Computed values

- SnSiO4 (P2): DFT-PBEsol electron effective mass m* 0.46 m_e
- LiAlBiNbO6 (Pm): DFT-PBEsol mean atomic volume 11.8 Å³/atom
- YNbO4 (P-4m2): DFT-PBE (remark: doubtful) electron effective mass m* 0.65 m_e
- Ag7 In1 S4 (C2/m): r2SCAN+rVV10 theoretical lowest direct bandgap 1.214 eV
- Al2 O6 Sc1 Ti1 (R3): DFT-PBEsol density ρ 4.189 g/cm^3, average nearest-neighbour interatomic distance 1.906 Å, a 5.014 Å, c 13.26 Å, average Ti-site bond length (6 nearest neighbors) 2.047 Å
- Te2 Zr1 (P$\bar{3}$m1), at 2 GPa: PBE+D3(BJ) product of resistivity and electron mean free path in the ab plane 18.98 10⁻¹⁶ Ω m², c-axis resistivity scaling figure of merit (ρ$_{0λ}$) 54.43 10⁻¹⁶ Ω m²
- Ge2 Pd1 Pt3 Si2 (Pm), at 4 GPa: PET-OMat-S (machine-learned potential) mean atomic volume 15.7 Å³/atom
- Ba6 Ge1 O10 Si1 (I$\bar{4}$2m), +1% equibiaxial strain in (110): MACE-MPA-0 (machine-learned potential) total energy per atom referenced to zero strain 1.286 meV atom⁻¹, mean in-plane normal stress in the tension-positive convention 1.141 GPa
- Ca1 Li2 O4 Si1 (I$\bar{4}$2m), at 2.5 GPa: DFT-PBE hole conductivity effective mass (directional harmonic mean) 1.984 m_e
- FeCo4 (I4/mmm), +2% uniaxial strain along [100]: DFT (LDA) density of states N(E) averaged over approximately E$_{F}$ ± 0.2 eV 1.123 states/eV per atom, spin polarization around the Fermi energy -47.18 %, maximum site-projected spin moment 2.456 Bohr magnetons
- Co1 Ni2 Pt1 Si4 (Pm): DFT-r2SCAN density ρ 7.979 g/cm^3, average nearest-neighbour interatomic distance 2.285 Å, a 5.182 Å, unit-cell edge length b 3.390 Å, c 5.731 Å, interaxial angle β in the conventional cell 90.44 deg
- Al5Sb3As2 (I-4m2): DFT-PBEsol heat of formation -0.21 eV atom⁻¹
- Co1 Cs2 F6 Na1 (Fm$\bar{3}$m): DFT-PBEsol (remark: doubtful) average Na-site bond length (6 nearest neighbors) 2.381 Å
- Ag1 Al1 O1 Se1 (Pmm2), at 2 GPa: PBE+D3(BJ) avg. Fermi velocity v$_{F}$ 4.942 10⁵ m/s
- B1 Ga2 In1 P4 (P3m1), ordered, space group P3m1, 10% unlike pairs: rSCAN (remark: doubtful: it includes the strain energy of another functional's geometry) relative energy vs. the P3m1 ordering with 20% heteroatomic pairs -1.192 meV atom⁻¹
- ordered Zn$_{0.25}$Cd$_{0.75}$Se (P$\bar{4}$3m): DFT-PBE density ρ 5.338 g/cm^3, average nearest-neighbour interatomic distance 2.567 Å, a 6.069 Å, average Se-site bond length (4 nearest neighbors) 2.630 Å
- orthorhombic PdSe$_{2}$: rVV10 density ρ 6.904 g/cm^3, average nearest-neighbour interatomic distance 2.523 Å, a 6.284 Å, unit-cell edge length b 6.352 Å, c 6.372 Å, average Se-site bond length (3 nearest neighbors) 2.587 Å; vs experimental value: density = 6.77 g/cm³ (distorted pyrite-type orthorhombic), a = 5.77, b = 5.91, c = 7.73 Å (orthorhombic puckered pentagonal layered, single crystal, 300 K, Pbca setting, single-crystal X-ray diffraction, on the paper's own axes)
- Li1 Nb2 Rb1 S6 (R32): DFT-PBEsol heat of formation -0.94 eV atom⁻¹
- Co3 Fe4 Mn1 (Cmm2): MACE-MPA-0 (machine-learned potential) mean atomic volume 11.6 Å³/atom
- Co1 Fe2 Mn1 Ni8 (P4/mmm), uniaxially strained by -3% along [001]: DFT-PBE magnetization M 1.31 μ_B/atom
- Pb1 S1 Sn1 Te1 (C2/m), uniaxially strained by +0.5% along [010]: DFT-PBE mean atomic volume 29.9 Å³/atom
- Cd5S4Se (Imm2), -2.4% uniaxial strain along [001]: DFT-PBEsol mean atomic volume 25.3 Å³/atom
- Cu1 H3 K1 (Pm$\bar{3}$m), lattice parameters set to KCrH$_{3}$ values: DFT-PBEsol lowest ω$_{opt}$(Γ) (< 0 if imaginary) 136.0 cm^-1
- Ca1 Co4 Cr3 O12 (Im$\bar{3}$): PBE+U mean atomic volume 9.9 Å³/atom
- C2 Ga1 Sn1 (R$\bar{3}$m), at 7.5 GPa: DFT-PBE a 3.224 Å, c 15.60 Å, density ρ 7.538 g/cm^3, average nearest-neighbour interatomic distance 2.251 Å, average C-site bond length (6 nearest neighbors) 2.271 Å
- F6 Ga1 Ni1 Tl1 (P$\bar{3}$1c): PBE+U magnetization M 0.00 μ_B/atom
- Hf2Zr4C3N3 (C2/m), -1.2% biaxial strain in the (100) plane: DFT-PBE density of states N(E) averaged over approximately E$_{F}$ ± 0.4 eV 0.247 states/eV per atom, total energy per atom referenced to zero strain 6.188 meV atom⁻¹, mean in-plane normal stress in the tension-positive convention -6.605 GPa
- Ca1 Mn2 Se3 (P$\bar{3}$m1): DFT-PBEsol (remark: not the ground state) mean atomic volume 20.9 Å³/atom
- GeSe, sheet: DFT-HSE06 theoretical electronic band gap 1.25 eV
- Mn1 P1 Te3, two-dimensional (2D) nanosheet: DFT (LDA) magnetization M 0.31 μ_B/atom
- Al3 C4 Hf2 (P6$_{3}$/mmc): SevenNet-l3i5 (machine-learned potential) heat of formation -0.57 eV atom⁻¹
- Al1 Ga1 In1 O6 Sc1 (Cm), uniaxially strained by +3% along [010]: PET-OMat-S (machine-learned potential) total energy per atom referenced to zero strain 7.402 meV atom⁻¹, axial stress under uniaxial loading (tensile positive) 6.528 GPa